Calculated properties

At the PBEsol level, CoNi2Cu2 (R3m, no. 160) (+1.5% biaxial strain in the (0001) plane) shows an atomic volume of 11 Å³/atom.
At the PBE+D3(BJ) level, zinc selenide (ZnSe) (P4/nmm, no. 129) (-3% biaxial strain in the (001) plane) shows an atomic volume of 21 Å³/atom. Experimentally, unstrained ZnSe (F-43m) has a volume of 22.76 Å³/atom (diffraction).
At the PBEsol level, SiSn (P3m1, no. 156) (-0.5% biaxial strain in the (0001) plane) shows an atomic volume of 27 Å³/atom.
According to r2SCAN, HZO (HfZrO4) (Pmn2_1, no. 31) (at 20 GPa) has an atomic volume of 12 Å³/atom.
At the PBE level, InGaAl2N4 (P-42m, no. 111) (+1% uniaxial strain along [100]) shows an atomic volume of 12 Å³/atom.
At the PBE+D3(BJ) level, MoSTe (P6_3mc, no. 186) shows an atomic volume of 20 Å³/atom.
At the PET-MAD-S 1.6 (machine-learned potential) level, molybdenum phosphide (MoP) (P-6m2, no. 187) shows an atomic volume of 14 Å³/atom. Experimentally, it has a volume of 14.35 Å³/atom (diffraction).
According to PBEsol, A15 V3Ga (Pm-3n) (at 8 GPa) has an atomic volume of 13 Å³/atom.